Simulation summary

compound; theory; minimum Grüneisen parameter of zone-center modes above 50 cm⁻¹; Grüneisen constant of the highest-wavenumber vibration at the Brillouin zone centre; slope of wavenumber versus pressure for the highest mode at the Brillouin zone centre [cm⁻¹ per GPa]; maximum phonon frequency ω_max at the Gamma point (no NAC) [cm^-1]; pressure shift rate dν/dP of the highest-wavenumber Raman band [cm⁻¹ per GPa]; bulk modulus K under hydrostatic loading [GPa]; lab value
cubic calcium fluoride; r2SCAN; 1.57; 1.57; 5.75; 328; 5.75; 90; highest zone-centre phonon = 323 cm⁻¹ (fluorite, single crystal, 300 K, Raman spectroscopy)